Computed values

| crystal | symmetry | measured | method | remark | volume [Å³ per atom] |
|---|---|---|---|---|---|
| CsNbO3 (cesium metaniobate) | Amm2, #38 | CsNbO3 (P21/c): volume = 18.67 Å³/atom (diffraction) | GGA-PBEsol | doubtful: it relaxed to a cell whose proportions differ from the given one's by over 8% | 17.1 |
| InBAs2 | R3m | - | GGA-PBE | - | 21.3 |